Simulation summary

compound & space group & experimental value & functional & remark & result \\
\hline
As₆Mg₃Si₅ & #146 & - & r2SCANh & - & theoretical direct band gap 2.44 eV; theoretical SOC-corrected band gap 1.91 eV; density 3.45 g/cm3; formation energy ΔE_cp relative to the most competing phases 35 meV per atom \\
MoNOF7 & P1 & - & HSE06 hybrid DFT & - & theoretical direct band gap 4.88 eV \\
Ba₂FN₄RbZr₂ & #139 & - & HSE06 hybrid DFT & - & theoretical direct band gap 2.18 eV \\
GeO₄Pt & #109 & - & HSE06 hybrid DFT & - & theoretical direct band gap 2.81 eV \\
RbYTe2 & P63/mmc & - & HSE06 hybrid DFT & - & theoretical direct band gap 2.92 eV \\
As₂Mg₂SeSn & #119 & - & HSE06 hybrid DFT & - & theoretical direct band gap 1.21 eV \\
P₄Th₃ & #220 & band gap = 0.44 eV (experimental value quoted from Schoenes et al.) & HSE06 hybrid DFT & - & theoretical direct band gap 0.79 eV; theoretical SOC-corrected band gap 0.55 eV \\
B₂CaGe₂O₁₂Zr₂ & #148 & - & HSE06 hybrid DFT & - & theoretical direct band gap 6.20 eV; theoretical SOC-corrected band gap 6.14 eV \\
Na2O & Fm-3m & - & HSE06 hybrid DFT & - & theoretical direct band gap 3.50 eV \\
O₆Te₂Tl & #12 & - & HSE06 hybrid DFT & - & theoretical direct band gap 2.60 eV \\
KAg2PS4 & I-42m & - & revTPSS & - & theoretical direct band gap 1.78 eV \\
Dy₃GaO₆ & #36 & - & HSE06 hybrid DFT & 4f levels left out & theoretical direct band gap 5.47 eV \\
BaPRb & #60 & - & HSE06 hybrid DFT & - & theoretical direct band gap 2.13 eV; theoretical SOC-corrected band gap 2.04 eV \\
chalcopyrite AlCuSe₂ & #122 & band gap = 2.67 eV (295 K) & HSE06 hybrid DFT & - & theoretical direct band gap 2.28 eV \\
AgCdLiS₂Se₂Sn & #5 & - & HSE06 hybrid DFT & - & theoretical direct band gap 1.99 eV \\
B₂₄C₄MgZn & #44 & - & HSE06 hybrid DFT & - & theoretical direct band gap 2.36 eV \\
InGaAl3BiSb4 & R3m & - & HSE06+D3 & - & theoretical direct band gap 0.84 eV; density 5.40 g/cm3; formation energy ΔE_cp relative to the most competing phases 41 meV per atom \\
BaO₇P₂Pt & #15 & - & HSE06 hybrid DFT & - & theoretical direct band gap 4.28 eV; theoretical SOC-corrected band gap 4.14 eV \\
Cu₂HgS₂SiTe₂ & #5 & - & HSE06 hybrid DFT & - & theoretical direct band gap 1.01 eV \\
HfMg₅N₈Ta₂ & #2 & - & HSEsol & - & theoretical direct band gap 2.44 eV; density 7.77 g/cm3; formation energy ΔE_cp relative to the most competing phases 12 meV per atom \\
wurtzite MgSe & #186 & MgSe (zinc blende, F-43m): band gap = 4.05 eV (300 K); MgSe (zincblende, F-43m): band gap = 4.0 eV & HSE06 hybrid DFT & - & theoretical direct band gap 3.68 eV; theoretical SOC-corrected band gap 3.56 eV \\
Ba₂HfLa₂Mg₃Nd₂O₁₈Ta₂ & #14 & - & HSE06 hybrid DFT & 4f levels left out & theoretical direct band gap 5.78 eV \\
RbNbSe2 & P63/mmc & - & HSE06 hybrid DFT & - & theoretical direct band gap 1.37 eV \\
Ge₂O₆Si & #136 & - & HSE06 hybrid DFT & - & theoretical direct band gap 4.82 eV; theoretical SOC-corrected band gap 4.82 eV; density 5.68 g/cm3; formation energy ΔE_cp relative to the most competing phases 74 meV per atom \\
HfS₄Sn₂ & #62 & - & r2SCAN+rVV10 & - & theoretical direct band gap 0.29 eV \\
NOF3 & P63mc & - & HSE06 hybrid DFT & - & theoretical direct band gap 7.65 eV \\
ClCuIn₂Se₃ & #8 & - & HSE06+D3 & - & theoretical direct band gap 1.30 eV; theoretical SOC-corrected band gap 1.26 eV; density 5.16 g/cm3; formation energy ΔE_cp relative to the most competing phases 52 meV per atom \\
Sr3Pd2O5 & Immm & - & HSE06 hybrid DFT & - & theoretical direct band gap 1.56 eV; theoretical SOC-corrected band gap 1.47 eV \\
Cu₂SiSrTe₄ & #121 & - & HSE06 hybrid DFT & - & theoretical direct band gap 1.13 eV; density 5.30 g/cm3; formation energy ΔE_cp relative to the most competing phases 65 meV per atom \\
SrBeI4 & I41/a & - & HSE06 hybrid DFT & - & theoretical direct band gap 4.31 eV; theoretical SOC-corrected band gap 3.85 eV \\
F₆K₂Ni & #225 & - & HSE06 hybrid DFT & - & theoretical direct band gap 4.57 eV \\
GaHfNbO₆ & #82 & - & HSE06 hybrid DFT & - & theoretical direct band gap 3.98 eV; density 7.06 g/cm3; formation energy ΔE_cp relative to the most competing phases 65 meV per atom \\